Computed values

compound & symmetry & case & functional & remark & result & expt. \\
\hline
Ca3MnNiO6 & R-3c & - & PBE+U & - & cell parameter a 9.197 Å; c-axis length 10.65 Å & a = 9.096, c = 10.567 Å (K4CdCl6 type) \\
ordered WS$_{1.75}$Te$_{0.25}$ & Cm & +0.8% [100] uniaxial strain & HSE06@PBE & - & calculated band-gap energy 1.32 eV & - \\
layered hexagonal AlN & P63/mmc & started as P63/mmc & PBE+D3(BJ) & - & calculated band-gap energy 3.28 eV & AlN (P63mc): band gap 6.28 eV \\
ordered In$_{0.75}$Ga$_{0.25}$P & P$\bar{4}$3m & -3.6% strain along the [110] axis, no transverse cell relaxation & PBE0@PBE & - & calculated direct band gap 2.338 eV & In0.75Ga0.25P (P63mc): band gap 1.6 eV (nanostructure, 10 K, photoluminescence assigned to band-to-band emission) \\
TlCdI$_{3}$ & Cmcm & at the lattice parameters of TlGeI$_{3}$ & LDA & - & calculated band-gap energy 1.89 eV & - \\
Co & Im$\bar{3}$m & - & PBE & doubtful: the cell is unstable against strain in DFT & second-order elastic constant C$_{11}$ 181.3 GPa; second-order elastic constant C$_{12}$ 208.3 GPa; second-order elastic constant C$_{44}$ 130.5 GPa; G$_{H}$ 46.67 GPa; Hill Young's modulus E$_{H}$ 130.1 GPa; ν$_{VRH}$ 0.393 & Co (P63/mmc): shear modulus 74.82 GPa (polycrystal, 298 K), Young's modulus 209 GPa (298 K), Poisson's ratio 0.32 (single crystal, Voigt-Reuss average of measured single-crystal constants) \\
CaPbSn$_{2}$Se$_{6}$ & P4/mmm & - & PBEsol & - & calculated band-gap energy 0.00 eV & - \\
ordered ZnS$_{0.5}$Se$_{0.5}$ & P$\bar{4}$m2 & biaxially strained by +1.5% in the (100) plane & PBE0@PBE & - & calculated band-gap energy 3.29 eV & - \\
VHfSiN & R3m & at the lattice parameters of TiHfSiN & optB88-vdW & - & density of states within about 0.2 eV of the Fermi energy 0.815 states/eV per atom; ⟨v$_{F}$⟩ 3.145 10⁵ m/s & - \\
hexagonal MoP & - & biaxially strained by -2% in the (10$\bar{1}$0) plane & vdW-DF-cx & without LO-TO splitting & highest phonon wavenumber at q = 0 (without LO–TO splitting) 429 cm⁻¹ & unstrained MoP (P-6m2): highest zone-centre phonon 409 cm⁻¹ (single crystal, Raman at room temperature) \\
ordered Si$_{2.5}$Ge$_{0.5}$N$_{4}$ & Pm & +3% strain along the [100] axis, no transverse cell relaxation & HSE06@PBE & - & calculated direct band gap 5.350 eV & - \\
monoclinic RePt$_2$SnS$_8$ & Cm, no. 8 & - & r2SCAN+rVV10 & - & calculated band-gap energy 0.00 eV & - \\
SnSiGe & Cm & - & PBE & - & cell parameter a 13.88 Å; unit cell dimension b 4.204 Å; c-axis length 5.975 Å; density ρ 4.616 g/cm³; mean nearest-neighbor separation 2.497 Å; lattice parameter β (conventional cell) 115.1 ° & - \\
K$_{2}$SbNbO$_{6}$ & Fm$\bar{3}$m & - & PBE & - & incompressibility 163 GPa & - \\
C15 Laves phase BaPd$_{2}$ & Fd$\bar{3}$m & biaxially strained by +1.6% in the (001) plane & r2SCAN & - & strain energy per atom 2.518 meV/atom; average in-plane normal stress (+ tensile, − compressive) 1.253 GPa & - \\
MgCuZn$_{4}$O$_{6}$ & P3m1 & - & r2SCAN & - & magnetization M 0.08 μB/atom & - \\
ordered Na$_{0.5}$Li$_{0.5}$SbSe$_{2}$ & Pmm2 & +1% [001] uniaxial strain & r2SCAN & doubtful & electron effective mass 0.06 m0 & - \\
Gd$_{2}$Pd$_{2}$In & P4/mbm & - & PBE+U & - & V/N 23.1 Å^3/atom & - \\
LaYP$_{2}$ & P4/mmm & - & LDA (VWN) & - & calculated band-gap energy 0.00 eV & - \\
1:2 ordered perovskite Ba$_{3}$MgNb$_{2}$O$_{9}$ & - & pressurized to 5 GPa & HSE06@PBE & - & calculated direct band gap 4.939 eV & - \\
ordered AlAs$_{0.5}$Sb$_{0.5}$ & Pmn2$_{1}$ & -1.5% [010] uniaxial strain & PBEsol & - & electron effective mass 0.33 m0 & - \\
Ho & P6$_{3}$/mmc & - & PBE & - & V/N 34.4 Å^3/atom & volume 31.12 Å³/atom (diffraction) \\
KLaSn$_{2}$O$_{6}$ & P4/mmm & - & r2SCAN & - & V/N 13.4 Å^3/atom & - \\
TaWCN & Pmm2 & - & MS2 & doubtful: it includes the strain energy of another functional's geometry & formation enthalpy -0.61 eV per atom & - \\